Computed values

At the DFT (PBE) level, LaMnCo (Imma) ((001) biaxial strain, ε = +3%) shows a magnetic moment per atom of 1.10 μ_B/atom.
According to LDA+U, MnPSe3 (C2/m) has a magnetic moment per atom of 0.00 μ_B/atom.
According to TPSS, Al5Co2MnPtIr (Pm) has a magnetic moment per atom of 0.04 μ_B/atom.
At the MS2 level, FePd2 (P-3m1) shows a magnetic moment per atom of 1.25 μ_B/atom.
At the mBJ level, MnSiO4 (Cmmm) (remark: not the ground state) shows a magnetic moment per atom of 0.50 μ_B/atom.
According to DFT (PBEsol), Mn6Cu2CO (P4/mmm) has a magnetic moment per atom of 1.83 μ_B/atom.
At the r2SCAN meta-GGA level, TaCrN2 (P-3m1) shows a magnetic moment per atom of 0.74 μ_B/atom.
According to PBE+U, CsCoSn3O8 (Cm) has a magnetic moment per atom of 0.31 μ_B/atom.
At the r2SCAN meta-GGA level, Li2FeOF3 (P41) shows a magnetic moment per atom of 0.00 μ_B/atom.
According to r2SCAN meta-GGA, Fe3Ni2 (C2/m) has a magnetic moment per atom of 1.92 μ_B/atom. In experiments on Fe0.6Ni0.4 (alloy, Fm-3m), the saturation moment per atom is 1.78 μB (magnetisation).
According to r2SCAN meta-GGA, AgMn3F10 (Fddd) has a magnetic moment per atom of 0.86 μ_B/atom.
At the DFT (PBEsol) level, L10 PtMn ((110) biaxial strain, ε = -0.5%) (remark: not the ground state) shows a magnetic moment per atom of 2.12 μ_B/atom.
At the revTPSS level, FeCoPdNi (Pmmm) shows a magnetic moment per atom of 1.40 μ_B/atom. In experiments on Fe0.25Co0.25Ni0.25Pd0.25 (alloy, Fm-3m), the saturation moment per atom is 1.458 μB (50 K, isothermal magnetization curve).
According to revPBE, Sr2RuNbO6 (I4/m) ((001) biaxial strain, ε = +1.6%) has a magnetic moment per atom of 0.10 μ_B/atom.
At the DFT (PBE) level, AlCoPtNi (Pmmm) shows a magnetic moment per atom of 0.45 μ_B/atom.
At the rev-vdW-DF2+U level, Ba2FeTaO6 (barium iron tantalate) (P4/mmm) (remark: not the ground state) shows a magnetic moment per atom of 0.50 μ_B/atom.
According to TPSS, CoSi (cobalt monosilicide) (Pmmn) has a magnetic moment per atom of 0.22 μ_B/atom.
At the DFT (PBEsol) level, V2RuFe (P4/mmm) ((100) biaxial strain, ε = +1.6%) shows a magnetic moment per atom of 0.32 μ_B/atom.
According to r2SCAN meta-GGA, RbK2Fe2F7 (I4/mmm) has a magnetic moment per atom of 0.00 μ_B/atom.
According to DFT (PBEsol), KMnP (P4/nmm) (remark: not the ground state) has a magnetic moment per atom of 0.55 μ_B/atom.
At the rev-vdW-DF2 level, CoNiSbI (P3m1) shows a magnetic moment per atom of 0.55 μ_B/atom.
At the AM05 level, PbRuO3 (I4/mcm) shows a magnetic moment per atom of 0.19 μ_B/atom.
At the PBE+U level, NaPtFeO3 (Fddd) shows a magnetic moment per atom of 0.00 μ_B/atom.
According to revTPSS, MnS (manganese sulfide) (R-3m) has a magnetic moment per atom of 0.00 μ_B/atom.
According to DFT-LDA, rock-salt europium monoxide (+1% uniaxial deformation along [111], cell otherwise fixed) has a magnetic moment per atom of 3.45 μ_B/atom. As measured, unstrained EuO (NaCl type, Fm-3m) has a saturation moment per atom of 3.4 μB (0 K).
According to PBE+rVV10L, Co2FeAl (Fm-3m) (+0.5% uniaxial strain along [001]) has a magnetic moment per atom of 1.25 μ_B/atom. Experimentally, unstrained Co2FeAl (L2_1 Heusler, partly disordered, Fm-3m) has a saturation moment per atom of 1.323 μB (SQUID magnetometry).
According to DFT (PBE), Sr2TiRuO6 (I4/m) ((001) biaxial strain, ε = -0.5%) has a magnetic moment per atom of 0.20 μ_B/atom.
At the r2SCAN meta-GGA level, MnFe3B4 (Pm) ((001) biaxial strain, ε = +1%) shows a magnetic moment per atom of 0.95 μ_B/atom.
According to PW91, CoPd (Pm-3m) has a magnetic moment per atom of 1.11 μ_B/atom. Measurements on CoPd (phase not stated) find a saturation moment per atom of 1.16 μB.
According to r2SCAN meta-GGA, ReW3Se4Te4 (P3m1) has a magnetic moment per atom of 0.08 μ_B/atom.
At the DFT (PBEsol) level, TiMoCo4 (Pmma) shows a magnetic moment per atom of 0.24 μ_B/atom.
According to DFT (PBE), Fe3CdSn (R3m) ((0001) biaxial strain, ε = +0.75%) has a magnetic moment per atom of 1.30 μ_B/atom.